First-principles data

[vdW-DF3-opt2] In4SbPBi2 (I-4): mean atomic volume = 34.2 Å3/atom
[HSE06 hybrid DFT] GdTlS2 (R-3m): mean atomic volume = 27.0 Å3/atom
[mBEEF] antiperovskite tetramanganese nitride, under 3 GPa: mean atomic volume = 12.3 Å3/atom; vs lab value: Mn4N (Pm-3m) at ambient pressure: volume 11.57 Å³/atom (diffraction)
[HSE03] Mn4BC (I422): mean atomic volume = 8.2 Å3/atom